Calculated properties

Crystal, Space group, System, Theory, Remark, Result, experimental value
zinc blende InP, No. 216, -, PBEsol, -, a-axis length 5.870 Å; calculated density 4.789 g/cm³; average distance from each atom to its closest neighbor 2.542 Å; minimum distance from P to its nearest neighbors 2.542 Å; maximum first-shell bond length around phosphorus 2.542 Å, "a = 5.87 Å (300 K), density 4787 kg/m³ (cubic -43m)"
LiCuCl2, R-3m, -, SevenNet-0 (machine-learned potential), without LO-TO splitting, ω_max(Γ) 283 cm^-1, -
barium lead fluoride BaPbF4, No. 129, -, r2SCAN+D3(BJ), -, formation energy from the elements -3.38 eV/atom, -
orthorhombic NiGe, -, -, TPSS, doubtful: it includes the strain energy of another functional's geometry, formation energy from the elements -0.34 eV/atom, -
cadmium mercury bromide CdHgBr4, No. 115, +1.5% biaxial strain in the (001) plane, LDA, -, V/N 30.3 Å3/atom, -
Zn4GeSiO8, No. 82, "+4.5% uniaxial strain along [100], other dimensions held", PBE, -, computed E_gap 2.17 eV, -
CdZn3Se3Te, Cm, -1.2% uniaxial strain along [010], Stillinger-Weber (force field), -, V/N 25.2 Å3/atom, -
titanium yttrium aluminum oxide TiYAl2O6, No. 164, -, r2SCAN, -, density of states within about 0.2 eV of the Fermi energy 0.249 states/eV per atom; electron spin polarization in an energy window around E_F 100 %; maximum site-projected spin moment 0.891 μ_B, -
4H-SiC, -, "+3.6% biaxial strain in the (0001) plane, other dimensions held", PBE0@PBE, -, computed minimum direct band gap 4.864 eV, "unstrained SiC (3C, F-43m): smallest direct gap 6.0 eV (298 K)"
palladium aluminum iodide Pd5AlI2, -, "sheet, -1.5% uniaxial strain in its plane, at right angles to a shortest lattice vector", PBEsol, -, "strain energy per atom 1.190 meV/atom; in-plane uniaxial stress (+ tensile, − compressive) -1.217 N/m", -
Ta3VSe8, -, sheet, HSE06, doubtful, maximum site-projected spin moment 1.290 μ_B, -
Al3B5N8, No. 156, at 1 GPa, r2SCAN, -, density of states within about 0.4 eV of the Fermi energy 0.164 states/eV per atom, -
face-centered cubic Pd, -, -, LDA, -, density of states within about 0.2 eV of the Fermi energy 2.065 states/eV per atom; mean magnitude of the group velocity on the Fermi surface 3.056 10⁵ m/s; G_VRH 58.37 GPa; VRH-averaged elastic modulus E 161.4 GPa; single-crystal elastic constant C11 275.4 GPa; single-crystal elastic constant C12 206.4 GPa, "shear modulus 43 GPa (polycrystal, 298 K, coarse-grained, ultrasonic), Young's modulus 113 GPa (fcc), C11 222.13 GPa (single crystal, 293 K, ultrasonic), C12 176 GPa (fcc, 298 K)"
tetragonal NbNaO3, No. 127, "+1% biaxial strain in the (100) plane, other dimensions held", PET-OMAD-S+D3(BJ) (machine-learned potential), -, strain energy per atom 2.913 meV/atom; average in-plane stress (tensile positive) 3.861 GPa, -
vanadium oxide VO2, No. 136, on the lattice of SnO2, PBEsol, -, lowest Γ-point phonon frequency excluding acoustic modes (imaginary reported as negative) -388.1 cm^-1, -
Mg4As2Se, No. 123, -, PBE+D4, -, density of states within about 0.2 eV of the Fermi energy 0.384 states/eV per atom, -
Sn2Ge2SeSTe2, No. 6, +1.5% biaxial strain in the (001) plane, rev-vdW-DF2, doubtful, V/N 27.9 Å3/atom, -
TlI-type SnS, -, -, PBE, -, V/N 24.9 Å3/atom, SnS (Pnma): volume 24.54 Å³/atom (diffraction)
copper bismuth antimonide Cu2BiSb, No. 187, -1% biaxial strain in the (0001) plane, PET-OMAD-S (machine-learned potential), -, strain energy per atom 1.618 meV/atom; average in-plane stress (tensile positive) -1.310 GPa, -
rutile NbO2, No. 136, at 8 GPa, revPBE, -, density of states within about 0.2 eV of the Fermi energy 0.501 states/eV per atom, -
hafnium titanium oxide HfTi3O8, No. 8, -1.5% biaxial strain in the (100) plane, PW91, -, V/N 12.6 Å3/atom, -
yttrium indium nitride YInN2, No. 129, -, r2SCAN, -, V/N 13.7 Å3/atom, -
CrSi2-type TaGe2, -, -, r2SCAN, -, density of states within about 0.2 eV of the Fermi energy 0.358 states/eV per atom, -
NiSi2, Fm-3m, -, LDA, -, V/N 12.8 Å3/atom, volume 13.17 Å³/atom (diffraction)
Pd2Ni2SiGe3, Pm, -, PBE, -, formation energy from the elements -0.39 eV/atom, -
Zn8Se7Te, No. 160, -1.5% uniaxial strain along [0001], PBEsol, -, V/N 22.9 Å3/atom, -
indium gallium aluminum antimonide InGa2Al3Sb6, No. 157, "-3.6% uniaxial strain along [0001], other dimensions held", PBE, doubtful: the gap is so narrow that the bands may be inverted, electron effective mass 0.09 m₀, -
MoSiAs, P4/nmm, -, PBE, -, V/N 15.6 Å3/atom, -
iron niobium oxide FeNbO4, No. 65, -, MACE-MPA-0 (machine-learned potential), not the ground state, V/N 11.5 Å3/atom, FeNbO4 (P2/c): volume 10.82 Å³/atom (diffraction)
hafnium titanium vanadium nitride HfTiVN3, No. 156, -0.8% biaxial strain in the (10-10) plane, PET-OMat-S (machine-learned potential), -, V/N 10.0 Å3/atom, -
zinc blende NbN, -, -, PBEsol, -, density of states within about 0.2 eV of the Fermi energy 0.679 states/eV per atom, -
YScAlInN4, Cm, +2.4% uniaxial strain along [001], PBE, -, strain energy per atom 2.455 meV/atom; tension-positive uniaxial stress 2.768 GPa, -